Si5GeN8 (Pm, monoclinic), +3% (001) biaxial strain / MACE-MPA-0 (machine-learned potential) / V/N: 11.3 Å^3/atom
Y2MnVO6 (P21/c, monoclinic) / PBE+U / V/N: 11.7 Å^3/atom
fluorite CdF2 (Fm-3m) / r²SCAN / V/N: 13.0 Å^3/atom; vs experiment: volume 13.03 Å³/atom (diffraction)
galena (lead monosulfide), initial space group Pmmn / r2SCAN+rVV10 / V/N: 26.2 Å^3/atom; vs experiment: volume 25.86 Å³/atom (120 K, diffraction)
Sr2ZrGeO6 (Fm-3m, cubic) / r²SCAN / V/N: 12.4 Å^3/atom
In2GaN3 (Cm, monoclinic) / PET-MAD-S 1.6 (machine-learned potential) / V/N: 14.1 Å^3/atom
ScGaAl2N4 (P-42m, tetragonal) / SevenNet-l3i5+D3(BJ) (machine-learned potential) / V/N: 11.6 Å^3/atom
Sc3GaAlN5 (I4mm) / r²SCAN / V/N: 10.6 Å^3/atom